Computed values

InGaAl₂O₆ (space group No. 146), biaxially strained by -1.2% in the (0001) plane
functional: PBEsol
calculated minimum direct energy gap: 3.188 eV

Al3NO3 (space group R-3m), +2% uniaxial strain along [0001], other dimensions held
functional: HSE06@PBE
calculated minimum direct energy gap: 5.628 eV

4H-SiC, biaxially strained by +4.5% in the (0001) plane
functional: GW (G₀W₀@PBE)
calculated minimum direct energy gap: 3.989 eV
expt.: unstrained SiC (3C, F-43m): smallest direct gap 5.8 eV (X5v-X1c critical point transition, assigned with band calculation, reflectivity)

Li₂ScInO₄ (space group No. 119)
functional: HSEsol
calculated minimum direct energy gap: 4.954 eV

K₂PtC₂ (space group No. 164)
functional: GW (G₀W₀@PBE)
calculated minimum direct energy gap: 1.623 eV

Si₂GeO₆ (space group No. 5), biaxially strained by +1.6% in the (001) plane
functional: rev-vdW-DF2
calculated minimum direct energy gap: 4.926 eV

HfTiO₄ (space group No. 12), biaxially strained by +2.4% in the (001) plane
functional: PBEsol
calculated minimum direct energy gap: 2.945 eV

Sn₂Ge₂SeTe₃ (space group No. 6), biaxially strained by +1% in the (001) plane
functional: GW (G₀W₀@PBE)
calculated minimum direct energy gap: 0.800 eV

InGa₃P₄ (space group No. 160)
functional: GW (G₀W₀@PBE)
calculated minimum direct energy gap: 1.679 eV

BaSrZr₂O₆ (space group No. 38), ε_biax = +4.5% in the (001) plane, all other strains zero
functional: HSE06@PBE
calculated minimum direct energy gap: 5.139 eV

Ge₃Br₂I₄ (space group No. 164)
functional: LDA+SOC
calculated minimum direct energy gap: 1.053 eV

MgZn4S3Se2 (space group R3m), +1.2% uniaxial strain along [1-100]
functional: AM05
calculated minimum direct energy gap: 1.614 eV

alpha-Si3N4 (space group P31c), -2.4% uniaxial strain along [0001]
functional: PBE
calculated minimum direct energy gap: 4.396 eV
expt.: unstrained Si3N4 (P31c): optical gap 5.6 eV (powder, diffuse reflectance edge)

Sn₃SiC₄ (space group No. 215), biaxially strained by +1.6% in the (001) plane
functional: GW (G₀W₀@PBE)
calculated minimum direct energy gap: 2.124 eV

MoSn2 (space group P6222), -0.8% biaxial strain in the (0001) plane
functional: HSE06
calculated minimum direct energy gap: 0.914 eV

GeSi₅ (space group No. 156)
functional: GW (G₀W₀@PBE)
calculated minimum direct energy gap: 1.956 eV

BaSrTi2O6 (space group Pm), +1.5% uniaxial strain along [100]
functional: HSE06
calculated minimum direct energy gap: 3.996 eV
expt.: BaSrTi2O6 (alloy, Pm-3m): smallest direct gap 3.96 eV (film, optical transmittance)

GaAlBN₃ (space group No. 156)
functional: r2SCAN+rVV10
calculated minimum direct energy gap: 1.101 eV

In₃B₂AlSb₆ (space group No. 21)
functional: r²SCAN
remark: doubtful: the gap is so narrow that the bands may be crossed or inverted
calculated minimum direct energy gap: 0.042 eV

HfZr₄O₁₀ (space group No. 87), biaxially strained by +1.5% in the (001) plane
functional: HSE06@PBE
calculated minimum direct energy gap: 5.465 eV

GeBi₂Te₄, two-dimensional (2D) nanosheet
functional: PBE0@PBE
remark: doubtful
calculated minimum direct energy gap: 2.054 eV

Mg6N2PSb (space group P4/mmm)
functional: PBE+D3(BJ)
calculated minimum direct energy gap: 1.282 eV

HfZr₂SnS₈ (space group No. 82), P = 4 GPa
functional: HSE06@PBE
calculated minimum direct energy gap: 2.208 eV

Zn₄S₃Se (space group No. 156)
functional: HSE06@PBE
calculated minimum direct energy gap: 2.733 eV